Computed values

Ca7Zn8OsC16O48 (No. 148) was studied in DFT-r2SCAN, where its mean atomic volume equals 10.5 Å³ per atom.
Ir6InSn2B3 (P-62m) was studied in DFT-r2SCAN, where its mean atomic volume equals 15.1 Å³ per atom.
Within DFT-r2SCAN, NbLiO2 (No. 187) is found to have a mean atomic volume of 9.6 Å³ per atom. Experimentally, NbLiO2 (P63/mmc) has a volume of 9.66 Å³/atom (diffraction).
Y2O4 (No. 12) was studied in r2SCAN+rVV10, where its mean atomic volume equals 13.1 Å³ per atom. In the lab, Y2O4 (P21/c) shows a volume of 17.16 Å³/atom (diffraction).